First-principles data

Formula	Symmetry	Case	Functional	Calculated energy band gap [eV]	measured
Ba2NBr	R-3m, No. 166	-	LDA	1.00	-
Al2CdZnBr8	P1, No. 1	cell parameters taken from ZnCdAl2Cl8	r2SCAN+D3(BJ)	3.37	-
Hg2Zn3S2Te3	Imm2	+2% uniaxial strain along [100], other dimensions held	HSE12+SOC	0.82	-
In2NiCo	P4/mmm, No. 123	-	PBEsol+DMFT	0.00	-
Au2SbAsS4	P1	-3% biaxial strain in the (010) plane, other dimensions held	WC	1.07	-
TiNb2Mg	P4/mmm, No. 123	cell parameters taken from MgZr2Ti	HSE06	0.00	-
GaZnNO	Pmc21, No. 26	-	GLLB-SC	2.54	-
HfNbRu2N4	P3m1	-	HSE06	0.00	-
Cs4Br3I	Cmmm, No. 65	cell parameters taken from Fr4Br3I	r2SCAN	4.43	-
Rh4As4Se3S	R3, No. 146	-	DD-r2SCANH	1.40	-
HgCdSe2	R3m, No. 160	-	HSE06	0.52	-
Cd4K2Cs2As3P	Cm, No. 8	-	PBEsol	0.00	-
ZrPtO4	I41md	-	WC	1.05	-
CsH2As	Amm2, No. 38	-	LDA	1.23	-
Ca2Cd3Se4Te	Cm	+2.25% uniaxial strain along [100]	HSE06	1.33	-
Sr2AuSb	Fm-3m	-	sX-LDA	0.68	-
Mg2HgS2Se	R3m, No. 160	-	HISS+SOC	1.87	-
Sn2CGe	P63mc, No. 186	(10-10) in-plane biaxial strain of -2.4%	r2SCAN	0.00	-
Cd3ZnC4N8	R-3m, No. 166	-	DD-r2SCANH	4.15	-
Al2InPAs2	I-4m2, No. 119	-	HSE06@PBE	1.97	-
XeF2	I4/mmm, No. 139	6 GPa	rVV10	1.67	-
SnMgCuAgTe4	I-4, No. 82	+2% strain along the [001] axis, no transverse cell relaxation	r2SCAN	0.28	-
Ta2TiHfGe2	P4mm, No. 99	-	HISS	0.00	-
GaSb-I	-	-	HISS	1.15	band gap = 0.67 eV